First-principles data

When layered LiRhO2 (-2% equibiaxial strain in (0001)) is calculated with PBE+SOC, the computed band gap is 1.46 eV.
When cubic AlAs (under uniaxial strain of +1% in the [001] direction) is calculated with PET-MAD-S 1.6 (machine-learned potential), the energy relative to the unstrained cell is 0.554 meV/atom and the uniaxial stress, positive in tension is 0.753 GPa.
We ran GGA-PBEsol on zincite (ZnO) (-2.4% equibiaxial strain in (0001)) and found that its lattice constant a is 3.154 Å, its lattice constant c is 5.340 Å, its density is 5.875 g/cm³, its mean distance to the nearest neighbour is 1.956 Å, its shortest distance from O to its first shell of neighbours is 1.956 Å and its longest distance from O to its first shell of neighbours is 1.957 Å. Experiment gives unstrained ZnO (P63mc) a density of 5.606 g/cm³ (bulk). Experiment gives unstrained ZnO (wurtzite, P63mc) a = 3.249, c = 5.207 Å (298 K, natural zincite).
We ran GGA-PBEsol on trigonal WTaCSi (P3m1, #156) and found that its energy of formation is -0.21 eV/atom.
We ran SCAN on trigonal GaBP2 (P3m1, #156) (remark: without LO-TO splitting) and found that its top optical phonon is 719 cm-1.
When trigonal In2ScN3 (P-3m1, #164) is calculated with GGA-PBEsol (remark: doubtful), the mean electronic relative permittivity is 9.555 and the long-wavelength refractive index (mean over directions) is 3.091.
When rock salt BaSe is calculated with GGA-PBEsol, the lattice constant a is 6.550 Å, the density is 5.113 g/cm³ and the mean distance to the nearest neighbour is 3.275 Å. Experiment gives it a = 6.6 Å and a density of 5.02 g/cm³ (B1).
We ran AM05+SOC on B2 MgLa (Pm-3m, #221) (under uniaxial strain of -1% in the [001] direction) and found that its density of states within about 0.2 eV of the Fermi level is 0.994 states/eV per atom and its mean Fermi velocity is 3.670 10⁵ m/s.
When rock salt HfN (under uniaxial strain of +3% in the [001] direction) is calculated with SevenNet-l3i5 (machine-learned potential), the volume is 11.9 Å³/atom. When unstrained HfN (Fm-3m) is measured, the volume is 11.53 Å³/atom (diffraction).
When rhombohedral Ru5Ir (R32, #155) is calculated with GGA-PBEsol, the bulk modulus is 357 GPa.
When 3C-SiC (F-43m, #216) (+4.5% (110) biaxial strain, out-of-plane dimension fixed) is calculated with HSE06@PBE, the computed smallest direct gap is 5.154 eV. In the lab, unstrained SiC (cubic, F-43m) shows a smallest direct gap of 6.0 eV (300 K).
When cubic HfCl2 (Fm-3m, #225) is calculated with MACE-MPA-0 (machine-learned potential), the volume is 20.1 Å³/atom.
We ran GGA-PBEsol on tetragonal MgZn2O3 (I-4m2, #119) (under uniaxial strain of +4.5% in the [001] direction) and found that its longitudinal speed of sound in a polycrystal is 6.277 km/s, its transverse speed of sound in a polycrystal is 2.914 km/s and its elastic Debye temperature is 428.2 K.
When tetragonal NbMoRhAl (P4mm, #99) is calculated with GGA-PBEsol, the resistivity times mean free path, ρλ (in the basal plane) is 8.576 10⁻¹⁶ Ω m² and the resistivity times mean free path, ρλ (along c) is 15.12 10⁻¹⁶ Ω m².
When tetragonal GaAl3N4 (I-42m, #121) (-1.5% equibiaxial strain in (100)) is calculated with GLLB-SC, the mean electron mass is 0.31 m_e.
We ran GFN1-xTB (tight binding) on cubic AlGa3P4 (P-43m, #215) and found that its volume is 22.2 Å³/atom.
We ran GGA-PBEsol on Zr (Fm-3m) and found that its phonon-limited resistivity at 300 K is 30.9 μΩ cm. Experimentally, Zr (hcp, P63/mmc) has a resistivity of 40 μΩ cm (293 K).
When beta-PdCu is calculated with GGA-PBE, the volume is 13.7 Å³/atom. When it is measured, the volume is 13.34 Å³/atom (diffraction).
We ran GGA-PBE on cubic W (Im-3m, #229) and found that its density of states within about 0.2 eV of the Fermi level is 0.447 states/eV per atom, its mean Fermi velocity is 8.374 10⁵ m/s, its shear modulus (Hill average) is 150.7 GPa, its Young's modulus (Hill average) is 388.6 GPa, its elastic constant C11 is 520.8 GPa and its elastic constant C12 is 200.6 GPa. In the lab, W (Im-3m) shows a shear modulus of 160.6 GPa (bcc), a Young's modulus of 400 GPa (wire), a C11 of 522.39 GPa (cubic, single crystal, 297 K) and a C12 of 206 GPa (single crystal).
When trigonal B2AlP2As (P3m1, #156) is calculated with GGA-PBEsol, the elastic Debye temperature is 511.3 K.
We ran PBE+D3(BJ) on sphalerite-type CdTe and found that its mean electron mass is 0.06 m_e. Experiment gives it an electron mass of 0.1 m_e (298 K).
We ran revPBE on rock salt LiF (under uniaxial strain of +1% in the [001] direction) and found that its computed band gap is 9.26 eV. In experiments on unstrained LiF (rock salt, Fm-3m), the band gap is 13.7 eV (mostly low-temperature values).
When hcp Zn (P63/mmc) is calculated with r²SCAN, the volume is 14.2 Å³/atom. In the lab, it shows a volume of 15.21 Å³/atom (diffraction).
We ran LDA on trigonal YScAlN3 (P3m1, #156) and found that its computed band gap is 0.22 eV.
We ran HSE06 on cubic InP (F-43m, #216) (under uniaxial strain of -1.5% in the [001] direction) and found that its computed smallest direct gap is 1.447 eV. Experiment gives unstrained InP (sphalerite, F-43m) a band gap of 1.35 eV (at Γ).
When trigonal AlB2N2P (P3m1, #156) (-3% equibiaxial strain in (0001)) is calculated with GGA-PBEsol, the shear modulus (Hill average) is 81.16 GPa, the Young's modulus (Hill average) is 217.1 GPa, the elastic constant C11 is 344.5 GPa, the elastic constant C12 is 114.3 GPa, the elastic constant C13 is 151.1 GPa and the elastic constant C33 is 544.9 GPa.
When rock-salt ScS (Fm-3m) is calculated with GGA-PBEsol, the electrons' mean free path at 300 K is 3.141 nm.
We ran PET-OMat-S (machine-learned potential) on cubic Ti3CdN (Pm-3m, #221) and found that its volume is 14.7 Å³/atom.
When cubic Cu2O (Pn-3m, #224) is calculated with GGA-PBEsol, the mean electron mass is 0.95 m_e. In experiments on it, the electron mass is 0.99 m_e (cuprite, polaron mass, uncorrected).
We ran PET-MAD-S 1.6 (machine-learned potential) on zinc blende GaAs (F-43m, #216) (-1.2% equibiaxial strain in (001)) and found that its energy relative to the unstrained cell is 2.313 meV/atom and its mean in-plane stress, positive in tension is -1.336 GPa.
When trigonal CaAlSiH (P3m1, #156) (-3% equibiaxial strain in (0001)) is calculated with revPBE+D3(BJ), the volume is 15.6 Å³/atom.
We ran SevenNet-0 (machine-learned potential) on zinc blende HgS and found that its volume is 27.1 Å³/atom. Experiment gives it a volume of 25.05 Å³/atom (diffraction).